Calculated properties

crystal & space group & system & experimental value & functional & remark & result \\
\hline
Au$_{2}$CuPbTe$_{4}$ & I$\bar{4}$2m & - & - & vdW-DF2 & - & density of states N(E) averaged over approximately E$_{F}$ ± 0.2 eV 0.574 states/eV per atom \\
SnGe$_{2}$SiSe$_{8}$ & P$\bar{4}$ & - & - & MS-PBEl & doubtful: it relaxed to a cell whose proportions differ from the given one's by over 8% & formation energy from the elements -0.31 eV per atom \\
Cu$_{2}$ZnSnS$_{4}$ & C2 & - & Cu2ZnSnS4 (I-4): volume = 20.02 Å³/atom (293 K, diffraction) & r2SCAN & - & volume 19.8 Å³ per atom \\
RbAgHgTe$_{2}$ & I$\bar{4}$m2 & - & - & HSE06 & - & length of lattice vector a 4.622 angstrom; lattice constant c 15.53 angstrom; crystal density 6.498 g/cc; mean nearest-neighbour distance 3.111 angstrom \\
MgAu2Ga & Fm-3m & - & - & PET-OMat-S (machine-learned potential) & - & min. optical phonon freq. at Γ (imag. as negative) 62.00 1/cm \\
InAlPSb & P2$_{1}$/m & biaxial ε$_{∥}$ = -2%, (001) plane & - & HSE06 & - & theoretical VBM–CBM gap 0.00 eV \\
Cu$_{2}$GeSSe$_{2}$ & Cmc2$_{1}$ & [100], [010] shear strain component = +2.25% & - & r²SCAN0 & - & theoretical VBM–CBM gap 1.97 eV \\
PtPdFe$_{3}$ & I4mm & - & - & HSE06 & doubtful: it includes the strain energy of another functional's geometry & formation energy from the elements -0.23 eV per atom \\
ScTa5 & Cmmm & at 1 GPa & - & PBEsol & - & shear sound speed (polycrystalline) 1.828 km/s; θ$_{D}$ from the mean sound velocity 233.6 K \\
Hf$_{5}$RhRu$_{4}$ & P4/mmm & - & - & MACE-MPA-0 (machine-learned potential) & - & volume 17.2 Å³ per atom \\
Hg3ZnS2Se2 & P3m1 & - & - & Stillinger-Weber (force field) & without LO-TO splitting & highest Γ-point phonon frequency 412 1/cm \\
NbMo$_{6}$ & R$\bar{3}$m & biaxial ε$_{∥}$ = +2.4%, (0001) plane & - & r2SCAN & - & length of lattice vector a 4.594 angstrom; lattice constant c 18.82 angstrom; crystal density 9.683 g/cc; mean nearest-neighbour distance 2.664 angstrom; smallest first-neighbour distance of niobium 2.712 angstrom; maximum first-shell bond length around niobium 2.807 angstrom \\